First-principles data

* chalcostibite copper antimony disulfide, [010] axis strained uniaxially by -2.4%: HSE06 lattice constant a 6.086 Å, lattice constant b 3.715 Å, lattice constant c 14.74 Å, density 4.971 g/cm³, mean distance to the nearest neighbour 2.345 Å, shortest distance from Cu to its first shell of neighbours 2.314 Å; vs measured: CuSbS2 (Pnma): a = 6.018, b = 3.796, c = 14.495 Å (diffraction, on the paper's own axes); unstrained CuSbS2 (orthorhombic, Pnma): density 4.98 g/cm³
* AuInSn in P4/nmm: r²SCAN lattice constant a 4.301 Å, lattice constant c 7.503 Å, density 10.30 g/cm³, mean distance to the nearest neighbour 2.808 Å
* SnSi₂Ge₃ in Cm, +2% (001) biaxial strain: r²SCAN lattice constant a 13.70 Å, lattice constant b 4.133 Å, lattice constant c 5.691 Å, density 4.483 g/cm³, mean distance to the nearest neighbour 2.451 Å, shortest distance from Sn to its first shell of neighbours 2.611 Å
* Cr₃Pd₂ in Fmmm: GGA-PBEsol lattice constant a 3.903 Å, lattice constant b 3.905 Å, lattice constant c 16.57 Å, density 9.697 g/cm³, mean distance to the nearest neighbour 2.482 Å, mean distance from Cr to its 8 nearest neighbours 2.467 Å
* Ti2Ru in I4/mmm: r²SCAN lattice constant a 3.076 Å, lattice constant c 9.622 Å, density 7.181 g/cm³, mean distance to the nearest neighbour 2.643 Å
* phosphorus trichloride in P6₃: HSE06+D3 lattice constant a 6.694 Å, lattice constant c 6.811 Å, density 1.725 g/cm³, mean distance to the nearest neighbour 2.042 Å, shortest distance from Cl to its first shell of neighbours 2.042 Å, longest distance from Cl to its first shell of neighbours 2.042 Å
* Ti₂MoC₂ in Cm: r²SCAN lattice constant a 5.269 Å, lattice constant b 3.042 Å, lattice constant c 7.467 Å, density 6.158 g/cm³, mean distance to the nearest neighbour 2.111 Å, mean distance from Mo to its 3 nearest neighbours 2.101 Å
* Hg₂Zn₃S₂Te₃ in Imm2, [100] axis strained uniaxially by +2%: r²SCAN lattice constant a 4.311 Å, lattice constant b 4.266 Å, lattice constant c 29.83 Å, density 6.321 g/cm³, mean distance to the nearest neighbour 2.564 Å, shortest distance from Te to its first shell of neighbours 2.623 Å
* MgScPdIn in F-43m: r²SCAN lattice constant a 6.740 Å, density 6.303 g/cm³, mean distance to the nearest neighbour 2.918 Å
* Mg₅ZnO₆ in P6̄m2: HSE06 lattice constant a 3.482 Å, lattice constant c 12.64 Å, density 3.540 g/cm³, mean distance to the nearest neighbour 2.010 Å
* LaMo₂Si₂C in P4/mmm, [110] axis strained uniaxially by +0.8%: r²SCAN lattice constant a 4.246 Å, lattice constant c 5.473 Å, density 6.715 g/cm³, mean distance to the nearest neighbour 2.340 Å, shortest distance from La to its first shell of neighbours 2.737 Å, longest distance from La to its first shell of neighbours 2.737 Å
* Au4AgIn in C2/m, +1.6% uniaxial strain along [001]: r²SCAN lattice constant a 5.016 Å, lattice constant b 8.924 Å, lattice constant c 5.068 Å, density 15.46 g/cm³, mean distance to the nearest neighbour 2.911 Å, shortest distance from Ag to its first shell of neighbours 2.913 Å
* cubic dicalcium silicide: r²SCAN lattice constant a 7.168 Å, density 1.952 g/cm³, mean distance to the nearest neighbour 3.104 Å, shortest distance from Ca to its first shell of neighbours 3.104 Å, longest distance from Ca to its first shell of neighbours 3.104 Å; vs measured: Ca2Si (PbCl2 type, Pnma): density 2.17 g/cm³
* Cd₂SrWO₆ in C2/m: r²SCAN lattice constant a 9.961 Å, lattice constant b 5.909 Å, lattice constant c 5.644 Å, density 7.110 g/cm³, mean distance to the nearest neighbour 2.019 Å, β of the conventional cell 123.6 °
* Zn₃Al in I4/mmm: r²SCAN lattice constant a 3.893 Å, lattice constant c 7.852 Å, density 6.226 g/cm³, mean distance to the nearest neighbour 2.753 Å
* cubic spinel zinc germanate: r²SCAN lattice constant a 8.329 Å, density 6.148 g/cm³, mean distance to the nearest neighbour 1.872 Å, mean distance from Ge to its 4 nearest neighbours 1.783 Å; vs measured: Zn2GeO4 (R-3): density 4.823 g/cm³
* ZrSc₂Pt₃Pd₃In₃ in Imm2, +1% (100) biaxial strain: r²SCAN lattice constant a 4.592 Å, lattice constant b 14.05 Å, lattice constant c 6.618 Å, density 11.12 g/cm³, mean distance to the nearest neighbour 2.823 Å, shortest distance from Pt to its first shell of neighbours 2.806 Å
* Hf₆PtAl₂ in P6̄2m, -2% (112̄0) biaxial strain: r²SCAN lattice constant a 7.832 Å, lattice constant c 3.271 Å, density 12.39 g/cm³, mean distance to the nearest neighbour 2.805 Å, shortest distance from Hf to its first shell of neighbours 2.680 Å, longest distance from Hf to its first shell of neighbours 3.284 Å; vs measured: unstrained Hf6PtAl2 (P-62m): a = 7.905, c = 3.344 Å (polycrystal, X-ray powder diffraction)
* KGaGe in P6₃/mmc: HSE06 lattice constant a 4.240 Å, lattice constant c 11.02 Å, density 3.514 g/cm³, mean distance to the nearest neighbour 2.860 Å
* YPd₂Al in P6₃/mmc, pressure: 9 GPa: r²SCAN lattice constant a 4.263 Å, lattice constant c 8.877 Å, density 7.812 g/cm³, mean distance to the nearest neighbour 2.644 Å; vs measured: YPd2Al (P63/mmc) at ambient pressure: a = 4.339, c = 9.105 Å (single crystal, single-crystal X-ray diffraction)
* SnCl2 in C2/m, +2.4% biaxial strain in the (100) plane: r2SCAN+rVV10 lattice constant a 11.76 Å, lattice constant b 4.267 Å, lattice constant c 9.748 Å, density 3.862 g/cm³, mean distance to the nearest neighbour 2.739 Å, shortest distance from Cl to its first shell of neighbours 2.624 Å; vs measured: unstrained SnCl2 (orthorhombic, Pnma): density 3.95 g/cm³ (298 K)
* Hf₃TiSe₅Te₃ in P3m1, pressure: 8 GPa: r2SCAN+rVV10 lattice constant a 3.634 Å, lattice constant c 23.67 Å, density 8.345 g/cm³, mean distance to the nearest neighbour 2.657 Å, shortest distance from Hf to its first shell of neighbours 2.620 Å, longest distance from Hf to its first shell of neighbours 2.797 Å
* CdInPS in R3m, [0001] axis strained uniaxially by +1.2%: r²SCAN lattice constant a 4.151 Å, lattice constant c 20.71 Å, density 4.677 g/cm³, mean distance to the nearest neighbour 2.542 Å, shortest distance from P to its first shell of neighbours 2.533 Å, longest distance from P to its first shell of neighbours 2.553 Å
* ordered Sn₀.₅Si₀.₅O₂ in Cmmm, +2% (010) biaxial strain: r²SCAN lattice constant a 6.379 Å, lattice constant b 6.399 Å, lattice constant c 3.009 Å, density 5.699 g/cm³, mean distance to the nearest neighbour 1.865 Å, shortest distance from Si to its first shell of neighbours 1.790 Å